Simulation summary

Compound & Space group & Case & measured & Functional & Remark & Calculated band gap [eV] \\
\hline
ordered Cd$_{0.25}$Zn$_{0.75}$S & Cm, monoclinic & (010)-oriented surface, 3.9 Å film & Cd0.25Zn0.75S (alloy, P63mc): band gap 3.2 eV (film, optical absorption) & DFT-PBEsol & - & 2.9 \\
V$_7$Ru & I4/mmm, tetragonal & (100)-oriented surface, 10.5 Å film & - & HSE12 & - & 0.0 \\
BaCrO$_4$ (barium chromate(VI)) & Cmcm, orthorhombic & - & BaCrO4 (Pnma): band gap 2.6 eV & DFT-PBEsol & - & 2.6 \\
V2Ru4GaSi & P42/mmc & - & - & DFT-r2SCAN & - & 0.0 \\
Pt$_7$Cu$_4$ & P$\bar{1}$, triclinic & - & - & vdW-DF-cx & - & 0.0 \\
CaZn3Ge2 & C2/m & (110) surface, 7.8 Å film & - & r2SCAN-L & - & 0.0 \\
Ba$_2$CN$_2$Br$_2$ & C2/m, monoclinic & (010)-oriented surface, 11.5 Å film & - & TASK & doubtful: the result may have an error that comes from the set-up or the analysis & 4.6 \\
ScGaAl & Pnma, orthorhombic & - & - & r2SCAN+rVV10 & - & 0.0 \\
Pb$_2$AuI$_7$ & P$\bar{1}$, triclinic & (100)-oriented surface, 4.3 Å film & - & DFT-HSE06 & - & 1.6 \\
Y$_2$FeGa$_6$ & - & slab cut parallel to the (111) plane, about 15 Å thick (on the ordered crystal's own axes), with In for the outermost Ga & - & PBEsol+DMFT & - & 0.0 \\
Ta5Ni8 & R-3m & (10-11) surface, 4.1 Å film & - & vdW-DF3-opt2 & - & 0.0 \\
Cu$_2$MoCl$_6$ & R3, rhombohedral & - & - & DFT-r2SCAN & - & 0.0 \\
YSc2Ir3 & P4/mmm & (101) surface, 12.3 Å film & - & SOGGA & - & 0.0 \\
Y$_4$PdCu$_2$Zn & - & slab cut parallel to the (11$\bar{2}$0) plane, about 7 Å thick ({110} on the underlying cubic axes) & - & DFT (LDA) & - & 0.0 \\
Nb4InC2Bi & P-6m2 & - & - & DFT-HSE06 & - & 0.0 \\
ordered NbSe$_{0.25}$S$_{2.75}$ & Pm, monoclinic & - & - & r2SCAN+rVV10 & - & 0.0 \\
BaV$_2$O$_6$ (barium metavanadate) & C2/m, monoclinic & (010)-oriented surface, 5.6 Å film & - & HISS & - & 5.4 \\
Ag$_2$GaAl$_4$ & R$\bar{3}$m, rhombohedral & - & - & DFT (LDA) & - & 0.0 \\
Mg$_2$TaN$_3$ & - & slab cut parallel to the (100) plane, about 10 Å thick ({11-20} on the underlying hexagonal axes), with Zn for the outermost Mg & - & DFT-PBEsol & - & 2.4 \\
Ti$_2$Ta$_2$Zn & Fmmm, orthorhombic & (001)-oriented surface, 11.0 Å film & - & DFT-r2SCAN & - & 0.0 \\
MgHfAs$_2$ & R$\bar{3}$m, rhombohedral & - & - & DFT-PBEsol & - & 0.0 \\
InGaNAs & R3m, rhombohedral & (11$\bar{2}$0)-oriented surface, 5.6 Å film & - & DFT-HSE06 & - & 0.9 \\
BaO & P63/mmc & (10-10) surface, 11.7 Å film & bulk BaO (Fm-3m): band gap 3.9 eV & DFT-HSE06 & - & 2.6 \\
2H-SnS2 & P-3m1 & sheet, 5 layers & SnS2 (P-3m1): band gap 2.27 eV (monolayer) & HSE06@PBE & - & 2.3 \\
SrAu$_2$In & P6$_3$/mmc, hexagonal & - & - & WC & - & 0.0 \\
Mg5La2Y & I4/mmm & (110) surface, 7.7 Å film & - & DFT-HSE06 & - & 0.0 \\
Al$_2$SiSe & I$\bar{4}$2d, tetragonal & - & - & DFT-PBEsol & - & 1.1 \\
MgTa$_4$Rh$_5$ & P4/mmm, tetragonal & (101)-oriented surface, 11.4 Å film & - & MS-PBEl & - & 0.0 \\
B2 neptunium monotelluride & - & (110)-oriented surface, 15.7 Å film & - & DFT-PBEsol & - & 0.0 \\
Sc8Ta & I4/mmm & (001) surface, 9.0 Å film & - & HSE03 & - & 0.0 \\
MoTe2 & P-6m2 & sheet, 2 layers & MoTe2 (P63/mmc): optical gap 1.1 eV (monolayer, direct) & DFT-HSE06 & - & 1.5 \\
CaPt$_2$GaSi & P4/nmm, tetragonal & (100)-oriented surface, 4.1 Å film & - & HSE12s & - & 0.0 \\